Simulation summary

With HSE06@PBE, we obtain for a 2D form of MoSeTe in P-3m1, trigonal (2-layer slab) an electron affinity (EA) of 4.0 eV.

With HSE06, we obtain for InAlPSb in P3m1 a calculated energy gap of 0.9 eV.

With SevenNet-l3i5 (machine-learned potential), we obtain for cubic BaO3Sn a V/N of 15 Å3/atom. Measurements on it find a volume of 13.87 Å³/atom (diffraction).

With HSE06@PBE, we obtain for monoclinic ZrO2 in P21/c a calculated energy gap of 5.6 eV. In experiments on ZrO2 (P21/c), the band gap is 5.5 eV.

With WC, we obtain for a 2D form of BiSSbSeTe (remark: doubtful: it includes the strain energy of another functional's geometry) a mixing enthalpy ΔH_mix with respect to BiSbSe2Te and BiSbS2Te in the same 2D structure of -0.258 meV/atom.

With PBEsol, we obtain for the (100) surface of TaNbO5 in Pmn21 (3.9 Å film) an ionization energy of 6.6 eV.

Calculations on Bi-site Pb in half-Heusler BiNiY in F-43m, cubic (1 in every 8 substituted) with revPBE (remark: doubtful: it includes the strain energy of another functional's geometry) yield an energy of substitution of 0.7 eV.

With PBE, we obtain for δ′-Ti2N in I41/amd a V/N of 13 Å3/atom. Experimentally, it has a volume of 12.58 Å³/atom (diffraction).

Calculations on the (10-10) surface of K2GeF6 in P-3m1 (19.5 Å film) with HSE06@PBE yield an ionization energy of 9.2 eV.

With PET-MAD-S 1.6 (machine-learned potential), we obtain for Nb3Ta in Fm-3m, cubic a lowest q = 0 optical phonon frequency ν_opt (minus sign if imaginary) of 111.2 cm^-1.

Calculations on Mg4O7Zn3 in C2/m, monoclinic with r²SCAN yield a lattice constant a of 9.482 Å, a b of 4.227 Å, a unit-cell edge length c of 6.687 Å, a mass density of 5.072 g/cm3, a mean NN distance of 2.099 Å and a β (conventional cell) of 97.94 degrees.

With vdW-DF, we obtain for O-site N (site 2 of 6) in Hf3O8Zr in Pmm2, orthorhombic (6.25% N doping) a total magnetic moment per cell of 1 μB and a largest atomic spin magnetic moment of 0.620 μB.

Calculations on Ti-site Mo in C54-Si2Ti (1 in every 12 substituted) with PBE yield a lattice constant a of 4.794 Å, a b of 8.248 Å, a unit-cell edge length c of 8.552 Å, an average of the 10 shortest interatomic distances from the doping site of 2.681 Å and a volume change per atom of -0.498 %.

Calculations on the tetragonal CsO2(001) surface in I4/mmm, tetragonal (thickness t = 17.9 Å) with PBEsol yield a mean NN distance of 1.854 Å, a slab thickness between the outermost nuclei of 15.54 Å and a minimum atomic pair distance r_min of 1.339 Å.

With r²SCAN, we obtain for AlGa3In8P12 in P1, triclinic (remark: doubtful: it includes the strain energy of another functional's geometry) a ΔH_mix relative to In2GaP3 (Cm) and In2AlP3 (Cm) of 0.131 meV/atom.

Calculations on GaO3Sc in Cm, monoclinic with PBEsol yield a mass density of 4.849 g/cm3, a mean NN distance of 1.942 Å, a lattice constant a of 11.76 Å, a b of 3.087 Å, a unit-cell edge length c of 6.408 Å and a β (conventional cell) of 106.7 degrees.

With PET-OMAD-S (machine-learned potential), we obtain for GePdPtSi in Pmc21, orthorhombic (remark: without LO-TO splitting) a maximum zone-center phonon frequency (no LO-TO splitting) of 353 cm^-1.

With PBE, we obtain for a neutral Si vacancy (site 2 of 5) in C6Si5Ti in P3m1, trigonal (periodic cell with 48 atoms) a calculated largest eigenvalue gap in the neighborhood of the Fermi level of 0.409 eV and a calculated HOMO-LUMO energy gap ΔE_HL of 0.409 eV.

With WC, we obtain for Y-site Ca in AlO3Y in R32, rhombohedral (1 in every 8 substituted) a total magnetic moment per cell of 0.999 μB and a largest atomic spin magnetic moment of 0.064 μB.

Calculations on a 2D form of Al2SeTe with PBE+D3(BJ) (remark: doubtful) yield an ionization energy of 5.2 eV.

Calculations on the GaNi3(111) surface in Pm-3m, cubic (thickness t = 8.1 Å) with PBEsol yield a mean NN distance of 2.453 Å, a slab thickness between the outermost nuclei of 6.293 Å and a minimum atomic pair distance r_min of 2.442 Å.

With LDA, we obtain for Bi2Se3 in Pnma, orthorhombic a formation energy from the elements of -0.3 eV/atom. In experiments on Bi2Se3 (R-3m), the formation enthalpy is -0.2906 eV/atom.

Calculations on a neutral S-on-Se antisite in a sheet of Ge2SSe (periodic cell with 32 atoms) with SCAN yield an electron affinity (EA) of 3.3 eV.

Calculations on a 2D form of Mo2STe3 in Cm, monoclinic (1 monolayer) with r²SCAN (remark: doubtful) yield an electron affinity (EA) of 4.2 eV.

Calculations on a neutral Cd-on-Zn antisite in Cd2MgS3TeZn in Pm, monoclinic (32-atom cell, chemical potentials of the pure elements) with PET-OMAD-S (machine-learned potential) yield an E_f of 0.4 eV.

With revPBE, we obtain for Ga2O6ScY in R3, rhombohedral (remark: doubtful) a directional harmonic mean hole mass ⟨1/m_h*⟩⁻¹ of 2.181 m_0.

With r²SCAN, we obtain for the H6LiNaSi(110) surface in F-43m, cubic (thickness t = 5.0 Å) a slab thickness between the outermost nuclei of 4.687 Å and a minimum atomic pair distance r_min of 1.533 Å.

Calculations on the CrHf2N3(10-10) surface in P-3m1, trigonal (thickness t = 11.0 Å) with PBE yield a work function of 3.8 eV.

Calculations on B4Mo in Immm, orthorhombic with PBE yield a mean density of states in a window of roughly ±0.2 eV centred on E_F of 0.082 states/eV per atom.

With PBEsol, we obtain for 2H-LiNbS2 a V/N of 15 Å3/atom. When LiNbS2 (P63/mmc) is measured, the volume is 15.49 Å³/atom (diffraction).

With MS2, we obtain for the (110) surface of rock-salt LiCl in Fm-3m (7.2 Å film) (remark: doubtful: it includes the strain energy of another functional's geometry) a specific surface energy of 0.3 J/m^2.

Calculations on Hf2O8TiZr in I-4, tetragonal with PBEsol yield an average electronic part of the relative permittivity of 5.574, a directionally averaged long-wavelength refractive index of 2.361 and a linear birefringence (e-ray index minus o-ray index) of -0.140.